Compound & Symmetry & experiment & Method & Remark & Calculated energy gap [eV] \\
\hline
trigonal Pb$_{2}$GeTeSe$_{2}$ & #156 & - & DFT-HSE06 & - & 0.88 \\
monoclinic Pd$_{2}$AsSe & #14 & - & DFT-r2SCAN & - & 0.00 \\
orthorhombic BiInTi$_{6}$ & #38 & - & DFT-r2SCAN & - & 0.00 \\
rhombohedral AlAuS$_{2}$ & #166 & - & DFT-HSE06 & - & 2.51 \\
orthorhombic Ti$_{3}$GeO$_{8}$ & #71 & - & DFT-HSE06 & - & 3.08 \\
Mn2FeTaO6 & R3 & - & DFT-r2SCAN & - & 1.16 \\
hexagonal TaTl$_{3}$O$_{4}$ & #173 & - & r2SCANh & - & 3.72 \\
orthorhombic ScCuBaS$_{3}$ & #63 & optical gap = 2.06 eV (at an unstated temperature, by diffuse reflectance, on a powder) & an optimally tuned hybrid with spin-orbit coupling & - & 2.16 \\
tetragonal BiDy$_{3}$O$_{4}$Cl$_{4}$ & #99 & - & DFT-HSE06 & 4f levels left out & 5.15 \\
orthorhombic Bi$_{3}$Pd$_{2}$Ca$_{3}$ & #63 & - & DFT-r2SCAN & - & 0.00 \\
Cd2ZnSe3 & Imm2 & Cd2ZnSe3 (alloy, P63mc): band gap = 1.99 eV (295 K, photoluminescence) & G0W0 with spin-orbit coupling & - & 1.82 \\
cubic calcium difluoride & #225 & band gap = 11.92 eV & DD-r2SCANH & - & 12.77 \\
tetragonal GaCdAgTe$_{3}$ & #122 & - & DFT-HSE06 & - & 1.21 \\
MgGa2SiN4 & I-42m & - & DFT-HSE06 & - & 4.18 \\
rhombohedral LuNaO$_{2}$ & #166 & - & DFT-r2SCAN & - & 4.46 \\
rhombohedral AlGeTe & #166 & - & DD-RSH-CAM with spin-orbit coupling & - & 1.50 \\